Simulation summary

Calculations on tetragonal Ti3Si4 in I4/mmm with r²SCAN+rVV10+SOC yield a volume of 14.5 Å3/atom.

With DFT-r2SCAN, we obtain for InAl3AsSb3 in Cm (at 1 GPa) a volume of 28.5 Å3/atom.

With DFT-PBEsol, we obtain for orthorhombic Cd2Zn2STe3 in Pmm2 a volume of 28.4 Å3/atom.

With DFT-r2SCAN, we obtain for Gd5In in P4/mmm (remark: doubtful: it relaxed to a cell whose proportions differ from the given one's by over 8%) a volume of 32.3 Å3/atom.

Calculations on tetragonal Ca4Cu4SbAs3 in I4mm with OFR2 yield a volume of 19.8 Å3/atom.

With PET-MAD-S 1.6 (machine-learned potential), we obtain for hexagonal Ta3SnPb2Se6 in P-62m a volume of 24.5 Å3/atom.

With DFT-PBEsol, we obtain for HfCrC in P3m1 a volume of 12.6 Å3/atom.

With rSCAN, we obtain for TaRhCo in P63/mmc (+3% biaxial strain in the (0001) plane) a volume of 14.2 Å3/atom.

With DFT-r2SCAN, we obtain for Li2AuInCl6 in R3 a volume of 22.1 Å3/atom.

With BLYP+D3, we obtain for Mg2Hg2ZnTe5 in R3m a volume of 32.8 Å3/atom.

With DFT-PBEsol, we obtain for cubic Nb6NiAu in Pm-3 a volume of 16.6 Å3/atom.

With DFT-PBEsol, we obtain for trigonal CsAgSnCl6 in P312 a volume of 33.4 Å3/atom.

With DFT-HSE06, we obtain for VMoGe4 in C2/m a volume of 14.6 Å3/atom.

With MACE-MPA-0 (machine-learned potential), we obtain for tetragonal Ti5Ir3 in P4/mmm a volume of 15.1 Å3/atom.

Calculations on Ba3InO4F in I4/mcm with DFT-HSE06 yield a volume of 18.1 Å3/atom.

Calculations on Ca4N2ClI in P-6m2 (-3% uniaxial strain along [11-20]) with DFT-r2SCAN yield a volume of 20.5 Å3/atom.

Calculations on rhombohedral Y2CO in R-3m with DFT-PBEsol yield a volume of 14.9 Å3/atom.

Calculations on CdSn2Se2Te in P3m1 with DFT-r2SCAN yield a volume of 27.6 Å3/atom.

With DFT-PBEsol, we obtain for Ca2GeAl in Cmcm a volume of 23.2 Å3/atom.

Calculations on cubic Cs2RuBr6 in Fm-3m with DFT-r2SCAN yield a volume of 34.5 Å3/atom.

In the lab, unstrained SiC (R3m) shows a volume of 10.35 Å³/atom (diffraction). Calculations on trigonal SiC in P3m1 (-3% uniaxial strain along [11-20]) with DFT-r2SCAN yield a volume of 10.1 Å3/atom.

With DFT-r2SCAN, we obtain for tetragonal W8Al3C in P422 a volume of 14.4 Å3/atom.

Measurements on unstrained NbPd3 (I4/mmm) find a volume of 14.90 Å³/atom (diffraction). Calculations on D022 NbPd3 in I4/mmm (-1.5% biaxial strain in the (110) plane) with optB86b-vdW yield a volume of 15.1 Å3/atom.

Experimentally, KNi2Se2 (I4/mmm) at ambient pressure has a volume of 20.49 Å³/atom (300 K, diffraction). Calculations on tetragonal KNi2Se2 in I4/mmm (at 12 GPa) with DFT-HSE06 yield a volume of 16.6 Å3/atom.